Calculated properties

We ran r2SCAN+rVV10 on monoclinic Bi3AlS6 [No. 11] and found that its average volume per atom is 25 A^3/atom.
We ran DFT (r2SCAN) on tetragonal CaZn4 [No. 139] and found that its average volume per atom is 18 A^3/atom.
When thenardite (Na2SO4) is calculated with DFT (r2SCAN), the average volume per atom is 12 A^3/atom. In the lab, Na2SO4 (Fddd) shows a volume of 12.67 Å³/atom (diffraction).
We ran DFT (r2SCAN) on orthorhombic Zr4SiN2 [No. 63] and found that its average volume per atom is 15 A^3/atom.
We ran DFT (r2SCAN) on orthorhombic Ba3Ca3Mo2N8 [No. 19] and found that its average volume per atom is 18 A^3/atom.
When LaRu2Si2N [I4/mmm] is calculated with DFT (r2SCAN), the average volume per atom is 16 A^3/atom.
When tetragonal MgGa2SnN4 [No. 121] is calculated with DFT (r2SCAN), the average volume per atom is 13 A^3/atom.
When Ti8GeSi7 [P-1] is calculated with DFT (r2SCAN), the average volume per atom is 15 A^3/atom.